Computed values

Crystal, Space group, Functional, Cell volume per atom [Å³/atom], measured
tantalum, #229, DFT (PBE), 18, volume 18.06 Å³/atom (diffraction)